Computed values

LiV2O5 [Pnma]
functional: PBEsol
cell volume per atom: 12 Å^3/atom
measured: volume 11.66 Å³/atom (diffraction)

PdPtSbBi [P3m1], +3.6% shear strain between [11-20] and [0001]
functional: PBE
density of states N(E) averaged over approximately EF ± 0.2 eV: 0.554 states/eV per atom
Fermi velocity averaged over the Fermi surface: 6.967 10⁵ m/s
energy difference ΔE with respect to the unstrained lattice: 2.663 meV/atom
σ_shear: 1.040 GPa

rutile magnesium fluoride [P4₂/mnm], -1.5% uniaxial strain along [100]
functional: PBE+D3
energy difference ΔE with respect to the unstrained lattice: 0.682 meV/atom
uniaxial stress (tension positive): -1.023 GPa

Pb₃HfNb₂O₉ [Cmmm], -2.4% biaxial strain in the (001) plane
functional: r²SCAN
maximum distance from Hf to its first-shell neighbors: 2.072 Å
strain component in the direction normal to (001): 1.641 %

CsSnClIBr [P4/mmm], -2.4% uniaxial strain along [100]
functional: PBE
remark: doubtful
energy difference ΔE with respect to the unstrained lattice: 3.276 meV/atom

cobalt pentlandite (Co₉S₈), -3% uniaxial strain along [001]
functional: LAK
theoretical electronic band gap: 0.0 eV
measured: unstrained Co9S8 (Fm-3m): band gap 0 eV (metallic, no gap)

TaReSi [Ima2], +0.5% biaxial strain in the (100) plane
functional: PBEsol
cell volume per atom: 15 Å^3/atom

GaAlO3 [R3c], +0.75% biaxial strain in the (0001) plane
functional: PBEsol
lattice parameter a: 4.927 Å
c-axis lattice parameter: 13.14 Å
mass density: 5.219 g/cm³
average distance from each atom to its closest neighbor: 1.894 Å
distance from oxygen to the closest atom in its first coordination shell: 1.886 Å
maximum distance from O to its first-shell neighbors: 2.102 Å

BiAlO3 [C2/m]
functional: PBE
remark: doubtful
CBM effective mass: 1.01 m₀

LaLuAl₂O₆ [R3], +1% biaxial strain in the (0001) plane
functional: PBE
remark: doubtful
CBM effective mass: 6.47 m₀

Sr2SeSO6 [Pm]
functional: SevenNet-l3i5 (machine-learned potential)
cell volume per atom: 15 Å^3/atom

AgCuS (silver copper sulfide) [Pnma], +1.5% uniaxial strain along [010]
functional: PBE
hole conductivity effective mass (directional harmonic mean): 0.686 m₀
energy difference ΔE with respect to the unstrained lattice: 1.055 meV/atom
uniaxial stress (tension positive): 1.300 GPa

PbSiGe₂ [P3m1]
functional: MACE-MPA-0 (machine-learned potential)
Hill-averaged shear modulus GH: 19.21 GPa
modulus of elasticity (Hill average): 51.25 GPa
c11: 79.32 GPa
c12: 37.33 GPa
c13: 35.56 GPa
c33: 88.15 GPa

EuYRu₄Al₆ [P6/mmm]
functional: MACE-MPA-0 (machine-learned potential)
formation energy per atom: -0.5 eV/atom

VHfSe₂S₂ [P3m1]
functional: LDA
density of states N(E) averaged over approximately EF ± 0.2 eV: 0.371 states/eV per atom
spin polarization near the Fermi level: 67.94 %
largest atomic spin magnetic moment: 1.067 μB

InGaAl₂O₆ [R3]
functional: PBE
hole conductivity effective mass (directional harmonic mean): 1.843 m₀
Hill-averaged shear modulus GH: 91.19 GPa
modulus of elasticity (Hill average): 236.0 GPa
c11: 357.1 GPa
c12: 148.2 GPa

Zn₃WN₄ [P2₁]
functional: MACE-MPA-0 (machine-learned potential)
cell volume per atom: 13 Å^3/atom

K₃As₅O₉ [P31m]
functional: PBE
mass density: 2.880 g/cm³
average distance from each atom to its closest neighbor: 1.930 Å
lattice parameter a: 8.506 Å
c-axis lattice parameter: 5.850 Å
average K-site bond length (7 nearest neighbors): 3.062 Å

Na₂Si₂O₅ (sodium disilicate) [P4/mmm], -0.5% biaxial strain in the (100) plane
functional: MACE-MPA-0+D3(BJ) (machine-learned potential)
energy difference ΔE with respect to the unstrained lattice: 0.177 meV/atom
average of the two in-plane principal stresses (tension taken as positive): -0.648 GPa

Ge4S7Se [R3m]
functional: MACE-MPA-0 (machine-learned potential)
Hill-averaged shear modulus GH: 30.71 GPa
modulus of elasticity (Hill average): 78.68 GPa
c11: 104.4 GPa
c12: 37.54 GPa
c13: 33.78 GPa
c33: 120.4 GPa

Ni₃Sn₂Sb₂ [C2/m], +1% biaxial strain in the (100) plane
functional: PET-OMAD-S (machine-learned potential)
cell volume per atom: 18 Å^3/atom

SiGe3 [P3m1]
functional: SevenNet-l3i5 (machine-learned potential)
cell volume per atom: 23 Å^3/atom

Ti3Mo3C2P4 [P-3m1]
functional: PET-OMAD-S (machine-learned potential)
lowest optical phonon frequency at Γ (imaginary shown as negative): 83.04 cm^-1

VTe (vanadium monotelluride) [Cmcm]
functional: HSE06
total magnetic moment per atom: 0.0 μB/atom

LaYAl₂O₆ [P4/mmm]
functional: r²SCAN+D3(BJ)-ATM
cell volume per atom: 10 Å^3/atom

Ga3YN4 [P-43m]
functional: GFN1-xTB (tight binding)
Hill-averaged shear modulus GH: 29.34 GPa
modulus of elasticity (Hill average): 78.63 GPa
c11: 130.3 GPa
c12: 57.81 GPa
c44: 25.47 GPa
νH: 0.340

NbPtS4 [P2/m]
functional: LDA
N(EF): 0.673 states/eV per atom

KSr₂AsI₂ [P6̄m2]
functional: PBEsol
cell volume per atom: 37 Å^3/atom

IrGe [Pnma], +1% biaxial strain in the (001) plane, other dimensions held
functional: TPSS
density of states N(E) averaged over approximately EF ± 0.2 eV: 0.528 states/eV per atom
energy difference ΔE with respect to the unstrained lattice: 4.221 meV/atom
average of the two in-plane principal stresses (tension taken as positive): 4.188 GPa

Pb₂SSe [R3m]
functional: PBE
CBM effective mass: 0.44 m₀

BaMnSb₂ [I4/mmm]
functional: PBE
largest atomic spin magnetic moment: 3.618 μB
measured: ordered moment 3.95 μB (for Mn, at 4 K, by neutron diffraction, on a single crystal)

Ba₃CaH₈ [Pm3̄m]
functional: PBE
bulk modulus B: 31 GPa